Calculated properties

compound; symmetry; case; method; remark; result; expt.
Ca2MgCo2; Immm; -; PBEsol+DMFT; -; "max. long-lived d moment (PM state) 0.655 Bohr magnetons; largest instantaneous d-shell magnetic moment 1.413 Bohr magnetons; quasiparticle mass enhancement factor m*/mb 2.153"; -
CsAgBr2; P4/nmm, No. 129; -; DFT-HSE06; -; cell volume per atom 37.1 Å3/atom; CsAgBr2 (Cmcm): volume = 33.86 Å³/atom (diffraction)
CrCu2; Pnma; -; DFT-PBEsol; "not the ground state; doubtful"; DOS near EF (about ±0.4 eV) 0.920 states/eV per atom; -
Mg2AsN3; Cmc21; +2.25% shear strain between [100] and [001]; HSE06+BSE; -; "reflectance at 589 nm 15.10 %; refractive index n (λ = 589 nm) 2.271"; -
SnGe3Pb6; I-4m2, No. 119; -3% biaxial strain in the (001) plane; v2-sregTM; -; theoretical band-gap energy 0.00 eV; -
AlGaSSe2; Imm2, No. 44; -; DFT-r2SCAN; -; cell volume per atom 27.5 Å3/atom; -
AgAuCdO2; C2/c, No. 15; -; DFT-HSE06; -; theoretical lowest direct band-gap energy E_dir 1.056 eV; -
Co2PtPd; P4/mmm, No. 123; spins alternating (100) planes; DFT (LDA); -; cell volume per atom 12.4 Å3/atom; -
strontium cobalt tungstate; Fm-3m, No. 225; -; DFT-PBEsol; -; formation energy from the elements -2.41 eV/atom; -
Ga2AlB2N5; Imm2; +5.4% shear strain between [010] and [001]; mBJ; -; median optical excitation energy 10.53 eV; -
Bi2Si3O9; P63/m, No. 176; +1.2% uniaxial strain along [1-100]; M11; -; theoretical lowest direct band-gap energy E_dir 10.68 eV; -
CsHgN3O6; R3, No. 146; -; DFT (LDA); doubtful: it includes the strain energy of another functional's geometry; formation energy from the elements -0.94 eV/atom; -
In2Ga2PAsSb2; Amm2, No. 38; on the lattice of Al2In2PAsSb2; DFT-HSE06; -; theoretical lowest direct band-gap energy E_dir 0.214 eV; -
YMn3Zn9; C2/m, No. 12; -; PBEsol+DMFT; not the ground state; theoretical band-gap energy 0.00 eV; -
cubic perovskite barium plutonate; -; -; HISS; -; largest on-site spin moment 3.557 Bohr magnetons; -
TaMn4Au; F-43m; -; PBEsol+DMFT; -; "max. long-lived d moment (PM state) 0.865 Bohr magnetons; largest instantaneous d-shell magnetic moment 2.178 Bohr magnetons; quasiparticle mass enhancement factor m*/mb 2.015"; -
Na2BePbP2; P3m1, No. 156; -; SevenNet-l3i5 (machine-learned potential); -; cell volume per atom 22.1 Å3/atom; -
Hf5Zr3Pt2Cu2; Cm, No. 8; at 3 GPa; PET-MAD-S 1.6 (machine-learned potential); -; cell volume per atom 18.7 Å3/atom; -
Tl2SCl4Br2; I4/mmm, No. 139; -; DFT-r2SCAN; -; cell volume per atom 27.5 Å3/atom; -
Al6BAs7; R3m, No. 160; +2.25% biaxial strain in the (0001) plane; DFT-HSE06; -; strain along the (0001) plane normal -1.024 %; -
Au8Al; C2/m; -; DFT-PBEsol; doubtful; "reflectance at 589 nm 68.08 %; refractive index n (λ = 589 nm) 1.027; imaginary refractive index (589 nm) 2.959; refractive index n (λ = 193 nm) 1.517"; -
Zn8S5Se2Te; P3m1, No. 156; -; DFT-r2SCAN; -; theoretical band-gap energy 0.68 eV; -
LiCo2SbSe4; I-42m, No. 121; -1% biaxial strain in the (001) plane; DFT-r2SCAN; -; strain along the (001) plane normal 1.334 %; -
La2NiSnO6; P4/mmm, No. 123; at 6 GPa; DFT (LDA); -; magnetization M 0.06 μB/atom; -